{"formula": "VCsF4", "sg": "P4/mmm, no. 123", "xc": "r2SCAN+U+rVV10", "V/N [A^3/atom]": 16.6}
{"formula": "ZrNa2S3", "sg": "Imm2, no. 44", "xc": "rev-vdW-DF2", "calculated lowest direct bandgap [eV]": 1.53}
{"formula": "MnP-type NiSi", "sg": "Pnma, no. 62", "xc": "r2SCAN+rVV10", "V/N [A^3/atom]": 11.8, "experiment": "volume 12.09 Å³/atom (diffraction)"}
{"formula": "P4OS3", "sg": "R3m, no. 160", "xc": "r2SCAN+D4", "enthalpy of formation [eV atom⁻¹]": -0.43}
{"formula": "V2Nb4K4O17", "sg": "P3m1, no. 156", "xc": "r2SCAN", "magnetic moment [μ_B/atom]": 0.00}
{"formula": "Ag3Tl2KS3", "sg": "P21/m, no. 11", "xc": "HSE06", "calculated energy band gap [eV]": 1.17}
{"formula": "Ti3Zr2BSb3", "sg": "P63/mcm, no. 193", "xc": "r2SCAN+rVV10", "magnetic moment [μ_B/atom]": 0.00}
{"formula": "Mo2Mn2Sr4O11", "sg": "P1, no. 1", "xc": "r2SCAN+U", "enthalpy of formation [eV atom⁻¹]": -2.54}
{"formula": "HgWO4", "sg": "Pnc2", "xc": "r2SCANh", "calculated lowest direct bandgap [eV]": 3.60, "theoretical density [g cm⁻³]": 9.67, "experiment": "HgWO4 (monoclinic, C2/c): density 9.212 g/cm³"}
{"formula": "NaTbO2", "sg": "I41/amd", "xc": "HSE06", "remark": "4f levels left out", "calculated lowest direct bandgap [eV]": 5.56}
{"formula": "Tl2Pd6B", "sg": "P4/mmm, no. 123", "xc": "r2SCAN", "enthalpy of formation [eV atom⁻¹]": -0.26}
{"formula": "Ca3Cs3H2Br7", "sg": "P4/mmm, no. 123", "xc": "G0W0 from r2SCAN", "offset of the lowest direct bandgap above the fundamental bandgap in one-shot GW before excitonic corrections [eV]": 0.00}
{"formula": "AlCo4Si3", "sg": "R3, no. 146", "xc": "PBE", "enthalpy of formation [eV atom⁻¹]": -0.58}
{"formula": "Al11Lu5Cs16O32", "sg": "P1, no. 1", "xc": "HSE06", "calculated energy band gap [eV]": 4.77}
{"formula": "Ni2K5O6", "sg": "Cm, no. 8", "xc": "r2SCAN", "V/N [A^3/atom]": 18.1}
{"formula": "TiMoOBr7", "sg": "Fmm2", "xc": "PBE", "enthalpy of formation [eV atom⁻¹]": -1.05}
{"formula": "CoPO3F", "sg": "P63mc, no. 186", "xc": "r2SCAN+U+rVV10", "enthalpy of formation [eV atom⁻¹]": -2.22}
{"formula": "NaGe2N3", "sg": "Cmc21", "xc": "r2SCAN", "calculated lowest direct bandgap [eV]": 3.23}
{"formula": "PbRbF3", "sg": "Pmmn, no. 59", "xc": "r2SCAN", "theoretical density [g cm⁻³]": 5.23, "E_hull (compound itself excluded from the hull) [meV/atom]": 43, "crystal binding energy relative to isolated atoms [eV atom⁻¹]": 3.90}
{"formula": "K3NaO2", "sg": "P4/nmm", "xc": "HSE06", "calculated lowest direct bandgap [eV]": 3.24, "theoretical density [g cm⁻³]": 2.42, "E_hull (compound itself excluded from the hull) [meV/atom]": 38}
{"formula": "Fe3Al", "sg": "Fm-3m", "xc": "PBE", "theoretical density [g cm⁻³]": 6.83, "E_hull (compound itself excluded from the hull) [meV/atom]": 5, "crystal binding energy relative to isolated atoms [eV atom⁻¹]": 4.73, "density of states at the Fermi level [per eV per atom]": 0.75, "experiment": "density 6.72 g/cm³"}
{"formula": "MnTlSe2", "sg": "P63/mmc, no. 194", "xc": "r2SCAN", "theoretical density [g cm⁻³]": 7.26, "crystal binding energy relative to isolated atoms [eV atom⁻¹]": 3.26, "density of states at the Fermi level [per eV per atom]": 0.35}
{"formula": "CrB-type ScSi", "xc": "r2SCAN", "enthalpy of formation [eV atom⁻¹]": -0.87}
{"formula": "Sn2Ti3O8", "sg": "R-3m, no. 166", "xc": "r2SCAN+rVV10", "K_0 [GPa]": 45}
{"formula": "CoVAs", "sg": "Pnma, no. 62", "xc": "PBE", "theoretical density [g cm⁻³]": 7.93, "E_hull (compound itself excluded from the hull) [meV/atom]": -52, "crystal binding energy relative to isolated atoms [eV atom⁻¹]": 4.88, "density of states at the Fermi level [per eV per atom]": 0.32}
{"formula": "TiNiS2", "sg": "P3m1, no. 156", "xc": "PBEsol, from the elastic constants", "longitudinal sound velocity v_l (polycrystalline average) [km/s]": 6.82, "polycrystalline transverse sound velocity [km/s]": 3.60, "θ_D from the elastic constants C_ij [K]": 483}
{"formula": "V3TiLi2O8", "sg": "R-3m, no. 166", "xc": "r2SCAN", "largest atom-resolved magnetic moment [Bohr magnetons]": 1.24, "magnetisation μ_0M [T]": 0.00, "E(lowest non-FM order) − E(FM) [meV per magnetic atom]": -5}
{"formula": "Fe3O5B", "sg": "P2/m, no. 10", "xc": "HSE06", "E_g (HSE06) [eV]": 1.06}
{"formula": "BaHg2ZnTe4", "sg": "I-42m", "xc": "r2SCAN+rVV10", "V/N [A^3/atom]": 32.4}
{"formula": "Ca2Pd2Ag", "sg": "Immm", "xc": "r2SCAN", "magnetic moment [μ_B/atom]": 0.00}
{"formula": "EuSr3O4", "sg": "C2/m, no. 12", "xc": "r2SCAN+U, with Eu²⁺ and U = 5 eV", "energy position of the first unoccupied 4f state from r²SCAN+U [eV]": 12.7, "position of the highest occupied 4f level (r2SCAN+U) [eV]": 2.2}
{"formula": "LaPbO2Cl", "sg": "P21/m, no. 11", "xc": "r2SCANh", "magnetic moment [μ_B/atom]": 0.00}